First-principles data

When chalcopyrite CdSiAs2 (I-42d) is calculated with rev-vdW-DF2, the calculated minimum direct band gap is 0.44 eV. Experimentally, it has a band gap of 1.55 eV (chalcopyrite, 298 K, direct).
We ran r2SCAN+U on CeWO₄Cl (Pc) and found that its calculated minimum direct band gap is 1.39 eV.
When CuH (P63mc) is calculated with AM05, the calculated minimum direct band gap is 1.35 eV.
When zinc-blende BeSe (F-43m) is calculated with B3LYP, the calculated minimum direct band gap is 5.70 eV. As measured, it has a smallest direct gap of 5.5 eV (zincblende, direct gap at zone centre).
We ran r2SCANh on Pb₇O₄(BO₃)Br₃ (C2/c) and found that its calculated minimum direct band gap is 2.96 eV.
When ZnAs₂ (P2₁/c) is calculated with HSE06 hybrid DFT, the calculated minimum direct band gap is 0.90 eV. As measured, ZnAs2 (P21/c) has a band gap of 0.9 eV (298 K).
When Bi₃O₄Cl (C2/c) is calculated with LAK, the calculated minimum direct band gap is 3.20 eV.
We ran HSEsol on LiF (Fm-3m) and found that its calculated minimum direct band gap is 11.71 eV. Experimentally, LiF (Fm-3m) has a band gap of 14.0 eV.
When tremolite Ca₂Mg₅Si₈O₂₂(OH)₂ is calculated with r2SCANh, the calculated minimum direct band gap is 6.73 eV.
When rhombohedral perovskite CsGeBr₃ (after r2SCAN+rVV10 structural relaxation) is calculated with HSE06 with spin-orbit coupling, the calculated minimum direct band gap is 1.47 eV.
When ZrSiO4 (I41/amd) is calculated with rVV10, the calculated minimum direct band gap is 4.77 eV.
We ran r2SCAN0 on BaCuTeF (P4/nmm) (with r2SCAN cell and atomic positions) and found that its calculated minimum direct band gap is 2.83 eV. When BaCuTeF (P4/nmm) is measured, the band gap is 2.3 eV.